DFT results

With r²SCAN+rVV10, we obtain for intermetallic Ni6Cu5Al (Immm, #71) a mean atomic volume of 10.9 Å^3/atom.
Calculations on La4Pt2Pd2AsP3 (Imm2) with DFT-PBEsol yield a mean atomic volume of 20.8 Å^3/atom.
Calculations on intermetallic FeCo4Pt6Cu (Pmm2, #25) with DFT-PBEsol yield a mean atomic volume of 13.1 Å^3/atom.
With DFT-PBEsol, we obtain for the tantalum silicide Ta3Si2 (P4/mbm, #127) a mean atomic volume of 15.5 Å^3/atom.
With DFT-HSE06, we obtain for SSe2Te2Zn5 (I-4m2, #119) a mean atomic volume of 24.7 Å^3/atom.
Calculations on the cesium silver oxide Cs3AgO (P63/mmc, #194) with SevenNet-l3i5+D3(BJ) (machine-learned potential) yield a mean atomic volume of 37.9 Å^3/atom.
Calculations on Hf8TeSeS2 (Imm2) with DFT-PBEsol yield a mean atomic volume of 20.2 Å^3/atom.
Calculations on ZrNiCuAl (F-43m) with r²SCAN+rVV10 yield a mean atomic volume of 14.3 Å^3/atom.
With DFT-r2SCAN, we obtain for the titanium rhodium silicide Ti2RhSi2 (P4/mbm, #127) a mean atomic volume of 14.5 Å^3/atom.
In experiments on CdTe (F-43m), the volume is 34.01 Å³/atom (diffraction). Calculations on hexagonal cadmium telluride with Stillinger-Weber (force field) yield a mean atomic volume of 34.0 Å^3/atom.
Calculations on Cd4S5SeZn2 (P1, #1) with DFT-PBEsol yield a mean atomic volume of 23.2 Å^3/atom.
Calculations on intermetallic TiTa5Ni2 (P-4m2, #115) with vdW-DF3-opt1 yield a mean atomic volume of 15.7 Å^3/atom.